DFT results

SevenNet-l3i5 (machine-learned potential) predicts that KLiTa$_2$O$_6$ [R32] has a lowest optical phonon at the zone centre (negative if imaginary) of -152.2 cm⁻¹.

GGA-PBE predicts that Zn2As2O7 [C2/m] (+2% uniaxial strain along [010]) has a mean electron effective mass of 0.27 m_e.

GGA-PBEsol predicts that MgNiO$_2$ [R$\bar{3}$m] has a volume of 9.1 Å³/atom.

r²SCAN gives MgCu$_2$SiSe$_4$ [Pmn2$_1$] (-1.5% [100] uniaxial strain) a longest distance from Mg to its first shell of neighbours of 2.588 Å and a mean transverse strain of 0.481 %.

PET-OMAD-S (machine-learned potential) gives ZrTiWSi$_6$ [P2] ((001) biaxial strain, ε = +0.75%) an energy relative to the unstrained cell of 1.743 meV/atom and a mean in-plane stress, positive in tension of 2.598 GPa.

PET-OMat-S (machine-learned potential) predicts that YAlO3 [R-3c] (-2.4% uniaxial strain along [0001]) has a lowest optical phonon at the zone centre (negative if imaginary) of 74.36 cm⁻¹.

r2SCAN+D4 predicts that Cd$_2$SeTe [R3m] ((0001) biaxial strain, ε = -3%) has a volume of 30.6 Å³/atom.

PET-MAD-S 1.6 (machine-learned potential) predicts that Pt$_2$Pd$_2$GeSi [Cm] (-1.2% [010] uniaxial strain) (remark: doubtful) has an energy relative to the unstrained cell of 0.468 meV/atom and a uniaxial stress, positive in tension of -0.664 GPa.

GGA-PBE gives LaLuAl$_2$O$_6$ [P4/mmm] (at 3 GPa) a mean electron effective mass of 0.53 m_e.

GGA-PBEsol predicts that Sc$_2$YN$_3$ [I4/mmm] has an elastic constant C33 of 392.3 GPa, an elastic constant C44 of 146.2 GPa, a Poisson's ratio (Hill average) of 0.196, a longitudinal speed of sound in a polycrystal of 8.819 km/s, a transverse speed of sound in a polycrystal of 5.423 km/s and an elastic Debye temperature of 771.5 K.

LAK gives Ga$_7$P$_5$As$_2$ [R3m] a hole mass (harmonic mean over directions) of 0.230 m_e.

PET-OMat-S (machine-learned potential) gives HfTiV$_2$O$_8$ [Imm2] a lowest optical phonon at the zone centre (negative if imaginary) of -82.31 cm⁻¹.

Experimentally, KCl (Fm-3m) at ambient pressure has a band gap of 8.5 eV. HSE gives rock-salt KCl [Fm-3m] (at 4 GPa) a calculated band gap of 7.03 eV.

PBEsol0 predicts that K$_2$CuAs [Cmcm] (at 4.5 GPa) has a calculated band gap of 2.57 eV.

GGA-PBEsol gives HfCrSb$_2$ [P$\bar{3}$m1] ((0001) biaxial strain, ε = +1%) a calculated band gap of 0.00 eV.

Measurements on unstrained Al4C3 (R-3m) find a volume of 11.42 Å³/atom (diffraction). PW91 gives rhombohedral Al4C3 [R-3m] (+0.8% biaxial strain in the (0001) plane) a volume of 11.8 Å³/atom.